First-principles data

Sc2Ag2AlGa in Amm2, no. 38 was studied in MACE-MPA-0 (machine-learned potential), where its atomic volume equals 19.0 A^3/atom.
Within N12-SX, Na4RaP2 in R-3m, no. 166 is found to have an electron band mass of 0.14 mₑ.
Within BLYP+SOC, Fr2Cs2CuBr3 in Cmmm, no. 65 is found to have an arithmetic mean of the Voigt and Reuss shear moduli of 4.23 GPa, a VRH-averaged elastic modulus E of 10.66 GPa, a maximum phonon frequency at Γ (simulation cell) of 71.71 1/cm, an energy of mixing ΔE_mix (reference states: Fr4CuBr3 and Cs4CuBr3, both in space group Cmmm) of 0.055 meV per atom, a Poisson's ratio νH in the Hill approximation of 0.259 and a longitudinal sound velocity vl (polycrystalline) of 1.866 km/s.
La3Sn2Ga in P-3m1, no. 164 was studied in mBEEF, where its DOS near EF (about ±0.2 eV) equals 0.813 states/eV per atom.
Within rVV10, 4H-GaSe (+1% strain applied along the [1-100] axis) is found to have a wavenumber of the lowest-lying optical phonon at the Brillouin zone centre (negative if imaginary) of 12.03 1/cm.
ZnAu2GeS2Se2 in C2, no. 5 was studied in HSE, where its computed smallest direct gap equals 1.460 eV.
Within rVV10, Li2ReBr5Cl in P1, no. 1 (remark: not the ground state) is found to have a K0 of 19 GPa.
Within r²SCAN, BeO in Pm-3n, no. 223 (external pressure of 5 GPa) is found to have a computed band gap of 5.87 eV. Experiment gives BeO (P63mc) at ambient pressure a band gap of 10.6 eV.
GaBiSSe3 in P1 was studied in GGA-PBEsol, where its wavenumber of the lowest-lying optical phonon at the Brillouin zone centre (negative if imaginary) equals 59.52 1/cm.
MgAg4P2 in P42/mnm, no. 136 was studied in PET-OMAD-S (machine-learned potential), where its atomic volume equals 17.8 A^3/atom.
anatase (TiO2) was studied in HSE06+BSE, where its Eb (lowest direct exciton) equals 0.326 eV, its optical gap (lowest bright exciton) equals 3.632 eV and its index of refraction at 589 nm (excitons included) equals 2.559. Experimentally, TiO2 (I41/amd) has a refractive index of 2.55 (anatase, in air). Experimentally, TiO2 (I41/amd) has an exciton binding of 0.18 eV (for the direct exciton, relative to the direct gap, at 20 K, by photoemission and ellipsometry, on an n-doped single crystal).
Within r²SCAN, CaCuN in P42/mmc is found to have a cell parameter a of 3.678 Å, a cell length c of 6.764 Å, a D_calc of 4.270 g/cm3 and an average nearest-neighbour interatomic distance of 2.059 Å.